First-principles data

Task: estimate the DFT-PBEsol result for LiMgPdHg (110) in F-43m (9.2 Å thick film).
Answer: average DOS within approximately ±0.2 eV of the Fermi level 0.453 states/eV per atom

Q: What does PET-OMAD-S (machine-learned potential) give for Sc3InGa2N6 in C2/m?
A: The ΔHf is -1.03 eV atom⁻¹.

Q: What does MACE-MPA-0 (machine-learned potential) give for the neutral oxygen vacancy (3-fold site) in polar orthorhombic zirconia (supercell of 24 atoms, under zirconium-rich conditions)?
A: The E_f is 0.66 eV.

Task: estimate the DFT-r2SCAN result for tungsten trioxide in P-421m.
Answer: lattice parameter a 7.592 Å and unit-cell edge length c 3.892 Å

Q: What does PET-MAD-S 1.6 (machine-learned potential) give for Au2Ag7InSn2 in Amm2?
A: The isotropic shear modulus μ (Hill approximation) is 15.16 GPa, the VRH-averaged elastic modulus E is 42.68 GPa, the ω_max(Γ) of the simulation cell is 160.1 cm-1, the formation energy referenced to the Amm2 phases of Au2Ag7Sn3 and Au2Ag7In3 is 4.773 meV per atom, the isotropic Poisson ratio (VRH) is 0.407 and the polycrystalline P-wave velocity is 3.002 km s⁻¹.

Q: What does DFT-PBEsol give for a bismuth-on-tin substitution in Fe3Sn in P63/mmc (1 of 6 replaced)?
A: The energy of substitution is 1.36 eV.

As measured, PdSi (Pnma) has a volume of 14.65 Å³/atom (diffraction).
Q: What does PET-OMAD-S (machine-learned potential) give for palladium monosilicide in P213?
A: The V/N is 13.9 Å^3/atom.

Q: What does DFT-r2SCAN give for a neutral Ru vacancy in MoRuN2 in P63/mmc (32-atom cell)?
A: The average DOS within approximately ±0.4 eV of the Fermi level is 0.620 states/eV per atom.

Measurements on MgGeN2 (Pna21) find a band gap of 4.28 eV (film, optical transmittance).
Task: estimate the DFT-HSE06 result for magnesium germanium nitride (11-20) in P3m1 (4.9 Å thick film).
Answer: calculated minimum direct band gap 1.925 eV

In experiments on Si0.5Ge0.5 (alloy, amorphous), the optical gap is 1.43 eV (film, hydrogenated a-Si,Ge:H, about 50 at.% Ge, magnetron sputtered, Tauc plot).
Q: What does PBE0@PBE give for SiGe in Cm?
A: The calculated Eg is 1.63 eV.

Q: What does DFT-PBE give for MgAl2N2 (11-20) in R-3m (4.5 Å thick film)?
A: The calculated Eg is 0.28 eV.

Task: estimate the r²SCAN+rVV10 result for an iodine-on-selenium substitution in In2SeS in R3m (1 of 7 replaced) (remark: doubtful: it includes the strain energy of another functional's geometry).
Answer: energy of substitution 1.16 eV